Task: estimate the PBEsol result for Mg$_2$AgCd in Fm$\bar{3}$m, no. 225.
Answer: N(E) within ~0.2 eV of E$_F$ 0.275 states/eV per atom, mean Fermi velocity ⟨v$_F$⟩ 12.62 10⁵ m/s, Voigt–Reuss–Hill shear modulus 23.38 GPa, modulus of elasticity (Hill average) 62.39 GPa, C11 71.27 GPa and C12 58.53 GPa

Q: What does PBE+U give for Li$_2$NiF$_5$ in C2/c, no. 15?
A: The atomic volume is 10 Å³ per atom.

Task: estimate the LDA result for a sheet of Sb$_2$Te$_3$ (+0.5% in-plane biaxial strain) (remark: without LO-TO splitting).
Answer: maximum zone-center phonon frequency (no LO-TO splitting) 177 cm-1

Q: What does PBEsol give for ordered Ge$_{0.875}$Si$_{0.125}$ in C2/m, no. 12 (biaxial ε$_∥$ = -0.5%, (001) plane)?
A: The strain energy E$_s$ is 0.609 meV per atom and the average in-plane stress (σ$_{xx}$ + σ$_{yy}$)/2 (tensile > 0) is -0.835 GPa.

Task: estimate the EAM (force field) result for Fe$_3$Pt$_2$Ni$_5$ in C2/m, no. 12 (biaxial ε$_∥$ = +3%, (001) plane).
Answer: strain energy E$_s$ 6.945 meV per atom and average in-plane stress (σ$_{xx}$ + σ$_{yy}$)/2 (tensile > 0) 2.297 GPa

Task: estimate the PBEsol result for alpha-cristobalite GeO2 in P41212 (-1.2% biaxial strain in the (001) plane).
Answer: strain along the (001) plane normal 0.572 %

Q: What does LDA give for antiperovskite Mn$_3$GaC?
A: The E$_f$ is -0.1 eV atom⁻¹.

Task: estimate the PBEsol result for B2 ZrRu.
Answer: atomic volume 17 Å³ per atom
Experimentally, it has a volume of 17.16 Å³/atom (diffraction).

Q: What does PET-OMat-S+D3(BJ) (machine-learned potential) give for CdCl$_2$ in R$\bar{3}$m, no. 166 (+0.75% uniaxial strain parallel to [1$\bar{1}$00])?
A: The lowest optical phonon frequency at Γ (imaginary shown as negative) is 124.2 cm-1.

Q: What does WC give for L21 LaCu$_2$In (-3% uniaxial strain parallel to [111])?
A: The lowest optical phonon frequency at Γ (imaginary shown as negative) is 89.15 cm-1.

Task: estimate the r2SCAN result for Fe$_2$CoNi in P4/mmm, no. 123 (biaxial ε$_∥$ = +0.5%, (001) plane).
Answer: N(E) within ~0.2 eV of E$_F$ 0.846 states/eV per atom, mean Fermi velocity ⟨v$_F$⟩ 3.477 10⁵ m/s, spin polarisation near the Fermi level -69.38 % and maximum spin magnetic moment on a single atom 3.258 μB

Q: What does LDA give for ordered Ge$_{0.5}$Si$_{0.5}$C in P3m1, no. 156?
A: The atomic volume is 11 Å³ per atom.

Q: What does LDA give for Sn$_2$PtS$_5$Se in P3m1, no. 156 (-1% uniaxial strain parallel to [0001]) (remark: doubtful: the gap is so narrow that the bands may be inverted)?
A: The harmonic average of the effective mass of holes over crystal directions is 0.910 m_e.

Task: estimate the PBEsol result for Sb2TiAlO6 in Pmm2 (on the lattice of Sb2TiFeO6).
Answer: magnetization M 0.1 Bohr magnetons per atom

Task: estimate the PBE result for Hg2SeTe in R-3m.
Answer: mass per unit volume 9.457 g/cm³, nearest-neighbor distance averaged over all atoms 2.961 Å, unit-cell parameter a 4.216 Å, unit-cell edge length c 20.79 Å and mean distance d$_{avg}$ of the 6 nearest atoms from the Hg site 2.989 Å

Q: What does PBE give for NaH$_6$TeO$_6$F in R3, no. 146 (ε = -2.4% along [0001], all other strain components zero) (remark: doubtful)?
A: The harmonic average of the effective mass of holes over crystal directions is 5.834 m_e.

Task: estimate the r2SCAN result for h-BaTiO$_3$ (+2% uniaxial strain parallel to [1$\bar{1}$00]).
Answer: strain energy E$_s$ 3.762 meV per atom and uniaxial stress (+ tensile, − compressive) 4.502 GPa

Q: What does PET-MAD-S 1.6 (machine-learned potential) give for ordered ZnSe$_{0.75}$Te$_{0.25}$ in Pmm2, no. 25?
A: The E$_f$ is -0.8 eV atom⁻¹.

Task: estimate the GFN1-xTB (tight binding) result for β-Si$_3$N$_4$ (+2.25% [11$\bar{2}$0]/[1$\bar{1}$00] shear strain).
Answer: effective mass of electrons 1.27 m_e
As measured, Si3N4 (amorphous) has an electron mass of 0.5 m_e (film, approximate value).

Task: estimate the SevenNet-l3i5 (machine-learned potential) result for RuCoAl$_2$ in P4/mmm, no. 123 (biaxial ε$_∥$ = -0.8%, (001) plane).
Answer: atomic volume 13 Å³ per atom

Q: What does r2SCAN give for SnSi4Ge5 in Cm?
A: The harmonic average of the effective mass of holes over crystal directions is 0.140 m_e.

Q: What does PBEsol give for Zn$_3$GeO$_4$ in Cm, no. 8 (at a pressure of 8 GPa) (remark: doubtful)?
A: The unit-cell parameter a is 5.462 Å, the unit-cell edge length c is 6.589 Å, the nearest-neighbor distance averaged over all atoms is 1.922 Å, the smallest first-neighbour distance of oxygen is 1.890 Å and the longest O bond length in the first coordination shell is 2.125 Å.

Q: What does rVV10 give for WReS$_2$Te$_2$ in P3m1, no. 156?
A: The N(E) within ~0.2 eV of E$_F$ is 0.521 states/eV per atom.

Task: estimate the PET-OMAD-S (machine-learned potential) result for Nb$_4$C$_3$N in Pm$\bar{3}$m, no. 221.
Answer: Voigt–Reuss–Hill shear modulus 139.8 GPa, modulus of elasticity (Hill average) 357.9 GPa, C11 569.4 GPa, C12 122.7 GPa, C44 101.2 GPa and ν$_{VRH}$ 0.280

Task: estimate the PBEsol result for B$_3$PSb$_2$ in P3m1, no. 156 (biaxial ε$_∥$ = -1%, (0001) plane).
Answer: harmonic average of the effective mass of holes over crystal directions 0.238 m_e, strain energy E$_s$ 3.050 meV per atom and average in-plane stress (σ$_{xx}$ + σ$_{yy}$)/2 (tensile > 0) -3.096 GPa

Q: What does PBE give for ordered Hf$_{0.5}$Zr$_{0.5}$O$_2$ in P$\bar{4}$m2, no. 115 (biaxial ε$_∥$ = +0.5%, (110) plane)?
A: The strain energy E$_s$ is 0.574 meV per atom and the average in-plane stress (σ$_{xx}$ + σ$_{yy}$)/2 (tensile > 0) is 1.844 GPa.

Q: What does WC give for Y$_2$TlP$_3$ in P$\bar{6}$m2, no. 187 (constrained to the Y$_2$InP$_3$ lattice)?
A: The N(E) within ~0.2 eV of E$_F$ is 0.272 states/eV per atom.

Task: estimate the PBE result for Ga4PAs2Sb in Amm2.
Answer: longest Sb bond length in the first coordination shell 2.623 Å

Q: What does r2SCAN give for LuPrSn$_6$ in P4/mmm, no. 123?
A: The atomic volume is 26 Å³ per atom.

Q: What does optB86b-vdW give for Fe$_2$Ni in Cmme, no. 67?
A: The atomic volume is 11 Å³ per atom.

Q: What does GW (G0W0@PBE) give for KCaCO$_3$F in P$\bar{6}$m2, no. 187?
A: The theoretical band gap E$_g$ is 6.9 eV.

Task: estimate the PBEsol result for cubic Ca$_3$AsN.
Answer: theoretical lowest direct bandgap 0.621 eV